Simulation summary

| compound | symmetry | system | functional | remark | result | lab value |
|---|---|---|---|---|---|---|
| TaNbO5 | Pm | Li(i)^{0}, cell size N_atoms = 28 | PBEsol | - | largest displacement of a host atom 0.144 Å | - |
| ordered PbS0.625Se0.125Te0.25 | P2/m | Se(Pb)^{0} (next to 4 S and 2 Te), relative to the pure elements, supercell of 32 atoms | vdW-DF | doubtful: it includes the strain energy of another functional's geometry | E_form 2.42 eV | - |
| CaMgSi2P4 | I-4 | (100) surface, 6.3 Å film | TASK | - | theoretical energy band gap 0.24 eV | - |
| Cu2InBSe4 | I-4 | Cl(Se), 1 out of 20 | HSE06 | - | theoretical maximum bandgap in the neighbourhood of the Fermi energy 1.045 eV; theoretical HOMO-LUMO gap 0.000 eV | - |
| YHOSe | P2_1/m | (1 0 0)-oriented surface, t_film = 20.6 Å | LDA | - | electron affinity (EA) 3.34 eV | - |
| Zr3NbTe8 | R-3m | - | r2SCAN+D3(BJ) | - | volume per atom 30.6 Å3/atom | - |
| ordered Mo2As2.5P0.5 | Cm | - | PBEsol | - | near-Fermi-level density of states (DOS, window half-width ≈ 0.4 eV) 0.435 states/eV per atom; energy relative to the composition-weighted average of Mo2P3 and Mo2As3 in their C2/m forms -6.798 meV/atom | - |
| barium monoaluminate | P6_322 | Pb(Al), 8.33% Pb-doped | PBEsol | - | theoretical maximum bandgap in the neighbourhood of the Fermi energy 2.390 eV; theoretical HOMO-LUMO gap 0.282 eV | BaAl2O4 (P63): optical gap 6.5 eV (roughly, at 10 K, by ultraviolet excitation spectroscopy, on a powder) |
| RhNi3Al4 | P4/mmm | Co(Ni) (site 1 of 2), 1 out of 12 | r2SCAN | - | cell length a 5.784 Å; c-axis lattice parameter 2.902 Å; average distance from the dopant site to its 8 nearest neighbors 2.461 Å; relative variation of the volume per atom -0.219 % | - |
| NbWS4 | R3m | - | r2SCAN | - | near-Fermi-level density of states (DOS, window half-width ≈ 0.4 eV) 0.354 states/eV per atom | - |
| TiNbAl6 | P4/mmm | - | OFR2 | - | near-Fermi-level density of states (DOS, window half-width ≈ 0.4 eV) 0.558 states/eV per atom; energy relative to the composition-weighted average of TiAl3 and NbAl3 in their Pm-3m forms 0.379 meV/atom | - |
| Ag4CuIn3 | P3m1 | neutral In vacancy (site 2 of 3), 32-atom cell, from the pure elements | HSE06 | doubtful: it includes the strain energy of another functional's geometry | E_form 0.32 eV | - |
| Ta3V2C5 | - | (100) surface slab, thickness ≈ 9 Å, indexed as {211} in the underlying cubic cell | rev-vdW-DF2 | - | work function 4.48 eV | - |
| alpha-TeO2 | P41212 | Li substituting for Te, 6.25% Li | DD-r2SCANH | - | theoretical HOMO-LUMO gap 1.853 eV; M_tot per cell 1 μ_B; maximum site-projected spin moment 0.211 μ_B | - |
| Mn3Fe2Ge3 | P6_3/mcm | - | HSE06 | - | near-Fermi-level density of states (DOS, window half-width ≈ 0.4 eV) 0.324 states/eV per atom; electron spin polarization in an energy window around EF -8.36 %; maximum site-projected spin moment 3.975 μ_B | - |
| AgCuHgSiS4 | I-4 | - | PET-MAD-S 1.6 (machine-learned potential) | - | incompressibility 67 GPa | - |
| SrPbScBiO6 | R3 | - | PBEsol | - | mean clamped-ion dielectric constant 5.869; static refractive index n(0) averaged over directions 2.422 | - |
| FeCo4Pd6Cu | Pmm2 | - | r2SCAN+rVV10 | - | near-Fermi-level density of states (DOS, window half-width ≈ 0.4 eV) 0.731 states/eV per atom; electron spin polarization in an energy window around EF -63.20 %; maximum site-projected spin moment 3.365 μ_B | - |
| iron distannide | I4/mcm | Na(Fe), 1 out of 8 | PBEsol | not the ground state | ΔE_sub 1.09 eV | - |
| PdAuAl2 | Pmn2_1 | - | PBEsol | doubtful: the cell and its end members may not have kept one structure | energy relative to the composition-weighted average of AuAl and PdAl in their Pnma forms -34.55 meV/atom | - |
| Ti2ZnAl3 | P6_3/mmc | (10-10)-oriented surface, t_film = 4.4 Å | r2SCAN+rVV10 | - | specific surface energy 1.90 J/m2 | - |
| AuGaS2 | Cc | - | HSE06 | - | cell length a 8.622 Å; cell length b 8.729 Å; c-axis lattice parameter 6.361 Å | - |
| Ba3MgAg3 | P-1 | v(Mg)^{0}, cell size N_atoms = 28 | SG4 | - | near-Fermi-level density of states (DOS, window half-width ≈ 0.4 eV) 0.698 states/eV per atom | - |
| Mn3Fe4Co | Pmm2 | - | r2SCAN | doubtful: the cell isn't fully relaxed | incompressibility 142 GPa | - |
| Pd3AuP8 | R-3 | v(Pd)^{0}, cell size N_atoms = 24 | HSE06 | - | near-Fermi-level density of states (DOS, window half-width ≈ 0.4 eV) 0.272 states/eV per atom | - |
| Mg2CrMn3S8 | R-3m | Cr(Mg)^{0}, relative to the pure elements, supercell of 28 atoms | HSE06 | doubtful: it includes the strain energy of another functional's geometry | E_form -1.01 eV | - |
| Sr3Al2Hf3O12 | R3 | O(i)^{0}, cell size N_atoms = 40 | HSE06 | doubtful: the cells may differ in a second way, such as a distortion that only some of them made, so their differences needn't come from the stated change | theoretical maximum bandgap in the neighbourhood of the Fermi energy 5.549 eV; theoretical HOMO-LUMO gap 5.549 eV | - |
| Ba2Pt6GeAs | R-3m | (11-20)-oriented surface, t_film = 13.4 Å | r2SCAN | - | specific surface energy 0.88 J/m2 | - |
| Sc3GaO | P6_3/mmc | Sn(Ga), 1 out of 6 | r2SCAN | - | cell length a 6.152 Å; c-axis lattice parameter 5.117 Å; average distance from the dopant site to its 12 nearest neighbors 3.119 Å; relative variation of the volume per atom 1.190 % | - |
| NiTi | Pnma | (0 0 1)-oriented surface, t_film = 10.1 Å | MEAM (force field) | - | specific surface energy 2.70 J/m2 | - |
| ordered In0.25Ga0.75 | I4/mmm | (1 0 0)-oriented surface, t_film = 4.1 Å | r2SCAN | doubtful | near-Fermi-level density of states (DOS, window half-width ≈ 0.2 eV) 0.380 states/eV per atom | - |
| Y3Sc2SiTe5 | C2/m | - | BEEF-vdW | doubtful: it includes the strain energy of another functional's geometry | ΔEf -1.21 eV atom⁻¹ | - |